DFT results

* hexagonal Bi2 Hf6 Sn1 (P-62m, hexagonal): GGA-PBEsol (remark: without LO-TO splitting) highest optical phonon frequency at Γ 243 cm⁻¹
* triclinic C20H17ClN2O4 (P1, triclinic), external pressure of 8 GPa: HSE06+D3 maximum first-shell bond length around hydrogen 1.086 angstrom, relative volume change -22.82 %
* rhombohedral As1 Cl6 Ga1 (R-3, rhombohedral): r²SCAN K0 36 GPa
* tetragonal Si1 Zr2 (I4/mcm, tetragonal), -2.4% [110] uniaxial strain: CHGNet 0.3.0 (machine-learned potential) volume per atom 19.6 Å3/atom [lab value: unstrained Si1 Zr2 (I4/mcm): volume 19.39 Å³/atom (diffraction)]